| formula | space group | system | theory | calculated bandgap energy [eV] | experimental value |
|---|---|---|---|---|---|
| Ba2Ta2O7 | C2/m | - | MGGAC | 5.05 | - |
| Ta2Nb9 | C2/m | (001) slab, 12.4 Å slab | HSE06 hybrid DFT | 0.00 | - |
| lanthanum monosilicide (LaSi) | P21/m | - | vdW-DF-C09 | 0.00 | LaSi (Pnma): band gap 0 eV (a metal, no gap) |
| Al2Ga2Se4TeS | P1 | - | M06-2X | 5.19 | - |
| Zr2TaS6 | C2/m | - | HSE06+D3(BJ) | 0.00 | - |
| CoOsF6 | R-3 | (11-20) slab, 10.4 Å slab | r2SCAN meta-GGA | 0.46 | - |
| Ag2HgGeTe4 | I-42m | (100) slab, 15.8 Å slab | HSE06 hybrid DFT | 1.05 | - |
| Sr2Ag2Ga | C2/c | (100) slab, 15.0 Å slab | r2SCAN meta-GGA | 0.00 | - |
| Ag5Al | - | (11-20)-oriented film, ~9 Å thick ({110} of the parent cubic lattice) | HSE06 hybrid DFT | 0.00 | - |
| Ag2In2GeO6 | C2/m | (010) slab, 9.5 Å slab | HSE06 hybrid DFT | 1.70 | - |
| Sc5GeS4 | I4/m | (110) slab, 11.7 Å slab | HSE06 hybrid DFT | 0.00 | - |
| YLuSi2 | Pm | - | GGA-PBEsol | 0.00 | - |
| ScSCl | Pmmn | - | GW (G0W0 from r2SCAN) | 3.86 | - |
| Sc5Zn4Al | P4/mmm | (101) surface, 13.0 Å film | TASK | 0.00 | - |
| Hf2ZrS3Se3 | R3 | - | HSE06+D3 | 1.37 | - |
| KPbBi | P63mc | (10-10) slab, 8.1 Å slab | MVS | 0.00 | - |
| BaSrSeTe | R3m | (11-20) surface, 4.6 Å film | HSE06 hybrid DFT | 3.08 | - |
| Sc6Ru5Co | Immm | (001) slab, 20.0 Å slab | HSE06 hybrid DFT | 0.00 | - |
| LaNiGa | P63/mmc | - | DFT-LDA | 0.00 | - |
| Ca3Au4Ge2 | C2/m | (110) surface, 8.2 Å film | GGA-PBEsol | 0.00 | - |
| Pd5Au4Bi | P4/mmm | - | HSE06 hybrid DFT | 0.00 | - |
| BeZnS2 | Cm | - | HSEsol | 3.75 | - |
| Sc2SnO2 | I4/mmm | (100) slab, 7.1 Å slab | HSE06 hybrid DFT | 0.00 | - |
| LuScCl4Br2 | C2 | - | r2SCAN+D3(BJ) | 3.88 | - |